Simulation summary

We ran DFT-PBEsol on ScIn2AlO6 (space group R3) (+1% [1-100] uniaxial strain) (remark: doubtful: the differences between the cells may be largely numerical noise or rounding) and found that its hole mass (harmonic mean over directions) is 2.663 m_e.

When SrCdF4 (space group P4/nmm) is calculated with DFT-PBEsol, the static dielectric constant is 8.

We ran r²SCAN+D3(BJ)-ATM on LaVSe4 (space group P2/m) and found that its density of states within about 0.2 eV of the Fermi level is 0.569 states/eV per atom, its spin polarisation near the Fermi level is 79.42 % and its largest spin moment on one atom is 1.613 μB.

We ran MACE-MPA-0 (machine-learned potential) on a sheet of WTe2 (+2% biaxial strain in its plane) and found that its energy relative to the unstrained cell is 12.56 meV/atom and its mean in-plane stress, positive in tension is 2.645 N/m.

When Ru3IrO8 (space group Cmmm) ((010) in-plane biaxial strain of +1%) is calculated with DFT-PBE, the volume is 11 Å³ per atom.

When ZrMoC2 (space group P4/mmm) is calculated with DFT-PBEsol (remark: without LO-TO splitting), the highest zone-center phonon is 686 cm⁻¹.

We ran DFT (LDA) on Pb3HfF10 (space group Pmmm) and found that its electron effective mass is 0.43 electron masses.

When ScGa2Al3N6 (space group P3m1) is calculated with DFT-PBE, the density is 4.149 g/cm³, the mean distance to the nearest neighbour is 1.934 Å, the lattice constant a is 3.215 Å, the lattice constant c is 15.62 Å and the mean distance from the Sc site to its 4 nearest neighbours is 2.050 Å.

We ran rev-vdW-DF2 on SnGeO2 (space group P2_1/m) and found that its computed band gap is 1.2 eV.

When B3SbP4 (space group P-4m2) is calculated with GFN1-xTB (tight binding), the bulk modulus is 143 GPa.

When cubic barium ruthenium trioxide (external pressure of 4 GPa) is calculated with DFT-r2SCAN (remark: doubtful), the longitudinal speed of sound in a polycrystal is 6.717 km/s, the transverse speed of sound in a polycrystal is 3.823 km/s and the elastic Debye temperature is 542.1 K.

When γ-TiCu is calculated with optB88-vdW, the density of states within about 0.2 eV of the Fermi level is 0.599 states/eV per atom and the mean Fermi velocity is 3.997 10⁵ m/s.

We ran PBE+D3(BJ) on InTe (space group P63/mmc) (on the lattice of InSe) and found that its mean distance to the nearest neighbour is 2.716 Å and its mean distance from the Te site to its 3 nearest neighbours is 2.762 Å.

When Ga6PAs5 (space group P3m1) (under biaxial strain of +2.4% in the (10-10) plane, other dimensions fixed) is calculated with DFT-PBEsol (remark: doubtful: the gap is so narrow that the bands may be crossed or inverted), the computed smallest direct gap is 0.139 eV.

When germanium(II) sulfide (space group R3m) is calculated with DFT-PBE, the volume is 21 Å³ per atom. Experiment gives GeS (Pnma) a volume of 20.54 Å³/atom (diffraction).

We ran HSE06@PBE on Ge3SiO8 (space group P2/m) and found that its computed smallest direct gap is 3.676 eV.

We ran DFT (LDA) on SnSSe (space group P6_3mc) ((0001) in-plane biaxial strain of +0.75%) and found that its computed smallest direct gap is 0.744 eV.

When NaLiNb2O6 (space group R3) is calculated with DFT-PBE, the volume is 12 Å³ per atom.

We ran DFT-PBEsol on CuCo3 (space group P4/mmm) and found that its volume is 11 Å³ per atom.

When MgZnSiO4 (space group Imma) is calculated with rigid-ion Morse (force field), the bulk modulus is 177 GPa.

When YSeH (space group P-6m2) ((0001) in-plane biaxial strain of +0.5%) is calculated with PET-OMat-S (machine-learned potential), the volume is 17 Å³ per atom.

We ran DFT-r2SCAN on BaHfGe2Cl (space group Cc) (-1.2% uniaxial strain along [100]) and found that its density of states within about 0.2 eV of the Fermi level is 0.363 states/eV per atom, its energy relative to the unstrained cell is 0.857 meV/atom and its uniaxial stress, positive in tension is -0.704 GPa.

When CaZrCo4Si4 (space group C2/m) (-2.25% [010] uniaxial strain) is calculated with DFT-PBEsol (remark: doubtful: the average over energy may be far from the value at the Fermi level itself, and can even change the other way), the density of states within about 0.2 eV of the Fermi level is 0.543 states/eV per atom.

We ran MACE-MPA-0 (machine-learned potential) on titanium orthosilicate (space group P321) and found that its volume is 19 Å³ per atom.